Simulation summary

TlHf5N4 [R-3m] / DFT (r2SCAN) / theoretical VBM–CBM gap 0.00 eV
KCu2VSe4 [Ama2], (010) facet / r2SCAN+rVV10 / surface energy σ 0.24 J/m²
K2ZrTe3 [P21/m], (101) facet / DFT (r2SCAN) / valence band maximum below the vacuum level 4.45 eV
ThHf4N6 [Cmcm], (130) surface / DFT (r2SCAN) / surface energy σ 1.51 J/m²
BaZnO2 [P3121], carriers: electrons / a model fitted to full electron-phonon transport (PBEsol, on bands fitted to HSE06's) / optimized power factor S²σ for electron doping (directional mean, model calibrated on full matrix elements) 1.8 μW/(cm K²)
Ag2Ga2TeS3 [C2] / r2SCAN+rVV10 / formation energy -0.52 eV atom⁻¹
chalcopyrite MgSiP2 [I-42d] / r2SCAN+rVV10 / atomic volume 20.7 A^3/atom; vs lab value: volume = 20.65 Å³/atom (diffraction)
Cu2GaTe3 [Cc], (33-1) facet / DFT (r2SCAN) / surface energy σ 0.43 J/m²
YAg2Zn3 [P6/mmm], (11-21) facet / DFT (r2SCAN) / surface energy σ 1.20 J/m²
ZnAlAsSe [R3m] / HSE06 with spin-orbit coupling where it matters, at 300 K / valence-band DOS effective mass md* from HSE06 0.53 mₑ
SrGa2As2 [P2/m] / hybrid DFT (HSE06) / theoretical smallest direct gap 0.83 eV / theoretical electronic band gap Eg with SOC included 0.82 eV
NaPrTe2 [Fd-3m] / hybrid DFT (HSE06) (remark: 4f levels left out) / theoretical smallest direct gap 1.63 eV / theoretical electronic band gap Eg with SOC included 1.34 eV
ZrIrAs [Pnma], (112) surface / DFT (r2SCAN) / surface energy σ 1.40 J/m²
Zr5BN4 [I4/m], (310) surface / DFT (r2SCAN) / vacuum work function 2.66 eV
HfTa2C2 [Immm], interstitial Co / DFT (PBEsol) / Co binding energy (one added atom) -2.22 eV / volume change on inserting one Co atom 9.8 Å3 / change in total cell magnetisation on addition of one cobalt atom 0.00 Bohr magnetons
Ta8Zn [I4/mmm] / DFT (r2SCAN) / magnetization M 0.00 μB/atom
VAgAl [P4/nmm] / DFT (PBEsol) / bulk modulus K 137 GPa
TbScS3 [Pnma] / DFT (r2SCAN) / formation energy -2.31 eV atom⁻¹
HfTi2O6 [C2/m] / r2SCAN+U / theoretical smallest direct gap 3.81 eV
La3Ni3Bi [P63/m] / r2SCAN+rVV10 / formation energy -0.55 eV atom⁻¹
CsTl4Bi2 [Pnnm] / r2SCAN+rVV10 / magnetization M 0.00 μB/atom
Ca5VO6 [C2/m] / hybrid DFT (HSE06) / theoretical VBM–CBM gap 3.16 eV
Zr2PtAl3 [R-3m], (12-32) surface / DFT (r2SCAN) / vacuum work function 3.94 eV
Zr3BiTe [P4/nmm] / r2SCAN+rVV10 / bulk modulus K 46 GPa